First-principles data

[DFT (PBE)] CsYSn2S6 (space group Cmcm, no. 63): E_form = -1.01 eV per atom
[DFT (PBE)] Sc2FeRh5B2 (space group P4/mbm, no. 127): volume per atom = 13.3 Å³ per atom [experimental value: volume 13.13 Å³/atom (diffraction)]
[r2SCAN meta-GGA] URhIn4Ga (space group P4/mmm, no. 123): net magnetization = 0.00 μ_B/atom
[DFT-LDA] Pr3MgBi5 (space group P63/mcm, no. 193), compare: mixture (remark: 4f levels left out): DFT-LDA atomic volume = 28.18 Å³ per atom, formation energy in the local density approximation = -0.724 eV per atom
[DFT (PBEsol)] Au4BrCl3 (space group Pmm2, no. 25), compare: mixture: PBEsol band gap = 1.63 eV
[DFT (PBE)] Sc4SnS3 (space group P-6m2, no. 187): volume per atom = 19.4 Å³ per atom
[r2SCAN+rVV10] MgRuH8 (space group I-4, no. 82): calculated E_gap = 3.42 eV
[r2SCAN meta-GGA] Pb4Cu3OsO12 (space group R3, no. 146): largest atom-resolved magnetic moment = 1.11 μ_B, μ_0M_s = 0.01 T, magnitude of the spin polarization at the Fermi level = 5 %
[HSE06 hybrid DFT] ZnGa2SiP4 (space group I-42m, no. 121): calculated minimum vertical gap between the valence and conduction bands = 2.14 eV
[r2SCAN meta-GGA] Pt5Si2 (space group R-3m, no. 166): net magnetization = 0.00 μ_B/atom
[r2SCAN meta-GGA] LiAl3P2S2 (space group Pmc21, no. 26): calculated density = 2.19 g cm⁻³, decomposition energy (negative if stable) = 13 meV atom⁻¹, cohesive energy (E_coh) = 4.23 eV per atom
[DFT (PBE)] SnO (space group Pbca, no. 61): volume per atom = 22.3 Å³ per atom [experimental value: SnO (P4/nmm): volume 17.48 Å³/atom (diffraction)]
[DFT (PBE)] LaCoGe (space group P4/nmm, no. 129): volume per atom = 20.9 Å³ per atom [experimental value: volume 20.60 Å³/atom (diffraction)]
[r2SCAN meta-GGA] ErPdPt2 (space group P4/mmm, no. 123): volume per atom = 16.8 Å³ per atom
[AFQMC on cohesion (against r2SCAN)] TlAlO2 (space group Fd-3m, no. 227): AFQMC correction to the cohesive energy = 0.03 eV per atom
[PBE+U] Cr2O3 (space group R-3c): E_form = -2.34 eV per atom [experimental value: formation enthalpy -1130 kJ/mol (eskolaite, 298 K)]
[DFT (PBE)] LaPt2Al3 (space group P6/mmm, no. 191): volume per atom = 18.8 Å³ per atom
[r2SCAN meta-GGA] MnPdF5 (space group P-1, no. 2): volume per atom = 13.6 Å³ per atom
[r2SCAN meta-GGA] Mg2ScRuO6 (space group P1, no. 1): energy change from FM to the most stable non-FM ordering = -14.4 meV per magnetic atom
[r2SCAN meta-GGA] K2NaAlP2 (space group Ibam): net magnetization = 0.00 μ_B/atom
[r2SCAN0] microcline (KAlSi3O8): net magnetization = 0.00 μ_B/atom
[r2SCAN meta-GGA] Ti5Be2B4 (space group Cmmm, no. 65): calculated density = 4.18 g cm⁻³, cohesive energy (E_coh) = 5.68 eV per atom, density of states at the Fermi level = 0.448 per eV per atom
[DFT (PBE)] TbNiGa (space group P-62m, no. 189): E_form = -0.62 eV per atom
[DFT (PBE)] Rh3Te4 (space group C2/m): modulus of rigidity (G) = 35 GPa, E = 92 GPa